1. Mo (Im-3m), -1.6% biaxial strain in the (001) plane: DFT (r2SCAN) density of states within about 0.2 eV of the Fermi level 0.569 states/eV per atom, mean Fermi velocity 8.422 10⁵ m/s, Drude plasma energy (mean over directions) 8.892 eV, Drude plasma energy (in the basal plane) 8.915 eV, Drude plasma energy (along c) 8.847 eV, resistivity times mean free path, ρλ (mean over directions) 6.031 10⁻¹⁶ Ω m² [experiment: Mo (Im-3m): product of resistivity and mean free path = 6.2 10⁻¹⁶ Ω m² (film, 295 K, by Fuchs' model, Fuchs-Sondheimer fit of resistivity against thickness); unstrained Mo (Im-3m): plasma energy = 7.2 eV (295 K, Drude fit)]
2. Os1 Se2 (P4_2/mnm, #136): DFT (r2SCAN) density of states within about 0.2 eV of the Fermi level 0.330 states/eV per atom